Simulation summary

| compound | symmetry | case | functional | volume [Å^3/atom] | experimental value |
|---|---|---|---|---|---|
| A15 Nb3Ge | Pm-3n | -1.5% uniaxial strain along [001] | PET-OMat-S (machine-learned potential) | 17.2 | unstrained Nb3Ge (Pm-3n): volume = 17.25 Å³/atom (diffraction) |